{"compound": "HfTiO4", "space_group": "P21, no. 4", "method": "r2SCAN meta-GGA", "B_0 [GPa]": 191, "measured": "HfTiO4 (columbite-type (alpha-PbO2), disordered cations, Pbcn): bulk modulus 147 GPa (ceramic, 300 K, high-pressure x-ray diffraction)"}